DFT results

DFT (PBE) predicts that Sc5AlN6 in #12 (+0.5% uniaxial strain along [100]) has a volume of 11.1 Å³/atom.
SevenNet-0 (machine-learned potential) predicts that Pb3SnRu2O9 in #123 (+0.5% biaxial strain in the (110) plane) has a volume of 13.3 Å³/atom.
DFT (PBE) predicts that PdGe (palladium monogermanide) in #119 has a density of states within about 0.2 eV of the Fermi level of 0.510 states/eV per atom.
DFT (PBEsol) predicts that NaAg3I4 in #215 has a lattice constant a of 6.601 Å, a density of 4.932 g/cm³, a mean distance to the nearest neighbour of 2.836 Å, a shortest distance from Na to its first shell of neighbours of 3.011 Å and a longest distance from Na to its first shell of neighbours of 3.011 Å.
DFT (PBEsol) predicts that Ag2BiPS4 in #12 has a volume of 19.0 Å³/atom.
SevenNet-0 (machine-learned potential) gives NaLaZr2O6 in #121 a lowest optical phonon at the zone centre (negative if imaginary) of -131.7 cm⁻¹.
DFT (PBEsol) predicts that tausonite (strontium titanium trioxide) (at 4 GPa) has a volume of 11.6 Å³/atom. When SrTiO3 (Pm-3m) at ambient pressure is measured, the volume is 11.91 Å³/atom (diffraction).
DFT (PBEsol) gives Pb2ZrTiO6 in Amm2 a formation energy of -2.48 eV/atom.
PET-OMAD-S (machine-learned potential) gives arsenopyrite iron arsenide sulfide (-0.75% biaxial strain in the (001) plane) a volume of 13.7 Å³/atom. Measurements on unstrained FeAsS (P21/c) find a volume of 14.62 Å³/atom (diffraction).
MACE-MPA-0 (machine-learned potential) gives AgCu4NiSn2 in #6 (+1.6% biaxial strain in the (010) plane) an energy relative to the unstrained cell of 2.978 meV/atom and a mean in-plane stress, positive in tension of 1.894 GPa.
DFT (PBEsol) gives rock-salt scandium monosulphide an elastic constant C44 of 34.89 GPa, a Poisson's ratio (Hill average) of 0.275, a longitudinal speed of sound in a polycrystal of 7.125 km/s, a transverse speed of sound in a polycrystal of 3.968 km/s and an elastic Debye temperature of 511.2 K.
LAK gives ScYN2 in #123 a lowest optical phonon at the zone centre (negative if imaginary) of -100.3 cm⁻¹.